- NiCuRu (P3m1, no. 156): DFT (r2SCAN) elastic constant C13 132.2 GPa, elastic constant C33 380.5 GPa, elastic constant C44 84.06 GPa, Drude plasma energy (mean over directions) 6.228 eV, Drude plasma energy (in the basal plane) 6.617 eV, Drude plasma energy (along c) 5.366 eV
- SiGe7 (P-43m, no. 215): PET-OMAD-S (machine-learned potential) shear modulus (Hill average) 40.80 GPa, Young's modulus (Hill average) 101.8 GPa, highest zone-centre vibration of the computed cell 370.4 cm⁻¹, energy of mixing from Ge and Si in the Fd-3m structure 5.315 meV/atom, Poisson's ratio (Hill average) 0.247, Vickers hardness (empirical estimate) 6.161 GPa
- L12 HfRh3, (001)-plane biaxial strain: -1.2%: DFT (PBEsol) resistivity from phonons at 300 K (in the basal plane) 10.47 μΩ cm, resistivity from phonons at 300 K (along c) 10.93 μΩ cm, electron-phonon coupling constant λ 0.352, electrons' mean free path at 300 K 8.213 nm
- hcp Ag (P63/mmc, no. 194), at 4.5 gigapascals: SCC-DFTB (tight binding) volume 18.5 Å³/atom; vs measured: Ag (P63/mmc) at ambient pressure: volume 17.81 Å³/atom (diffraction)
- cuprite (Cu2O), +1% axial strain in the [001] direction: rigid-ion Morse (force field) volume 13.0 Å³/atom; vs measured: unstrained Cu2O (Pn-3m): volume 12.97 Å³/atom (diffraction)
- antifluorite Na2Se, (001)-plane biaxial strain: +3%: SevenNet-0 (machine-learned potential) energy relative to the unstrained cell 6.833 meV/atom, mean in-plane stress, positive in tension 1.318 GPa
- fluorite-type PtSn2, -3% axial strain in the [111] direction: MACE-MPA-0 (machine-learned potential) volume 23.4 Å³/atom; vs measured: unstrained PtSn2 (Fm-3m): volume 22.19 Å³/atom (diffraction)
- alpha-Sn (Fd-3m, no. 227), (001)-plane biaxial strain: -2%: DFT (PBEsol) longitudinal speed of sound in a polycrystal 3.637 km/s, transverse speed of sound in a polycrystal 1.964 km/s, elastic Debye temperature 201.3 K; vs measured: unstrained Sn (I41/amd): transverse speed of sound 1670 m/s (298 K, rolled); unstrained Sn (gray, Fd-3m): Debye temperature 210 K (calorimetric, low-temperature limit); unstrained Sn (phase not stated): longitudinal speed of sound 3.32 km/s (bulk (plate) velocity)
- Hf3TiB8 (P6/mmm): DFT (PBEsol) transverse speed of sound in a polycrystal 5.114 km/s, elastic Debye temperature 790.2 K
- BaAlGeH (P3m1, no. 156): DFT (PBEsol) mean electron mass 0.26 m_e
- Na2BeO2 (I4/mmm): DFT (PBEsol) volume 12.9 Å³/atom; vs measured: Na2BeO2 (P21): volume 11.89 Å³/atom (diffraction)
- A15 V3Si (Pm-3n, no. 223): PET-OMAD-S (machine-learned potential) lowest optical phonon at the zone centre (negative if imaginary) 188.2 cm⁻¹
- dolomite (CaMgC2O6), (0001)-plane biaxial strain: -2%: DFT (PBEsol) (remark: doubtful) mean electron mass 1.95 m_e
- AlCu (P63/mmc, no. 194): DFT (PBEsol) density of states within about 0.2 eV of the Fermi level 0.260 states/eV per atom, mean Fermi velocity 7.648 10⁵ m/s, shear modulus (Hill average) 54.16 GPa, Young's modulus (Hill average) 141.7 GPa, elastic constant C11 183.3 GPa, elastic constant C12 88.08 GPa; vs measured: AlCu (C2/m): Young's modulus 155 GPa
- ZnPt (P-6m2, no. 187): DFT (r2SCAN) (remark: without LO-TO splitting) top optical phonon 235 cm-1
- TiAgIr2 (P4/mmm, no. 123), constrained to the TiAgAl2 lattice: revPBE calculated band gap 0.00 eV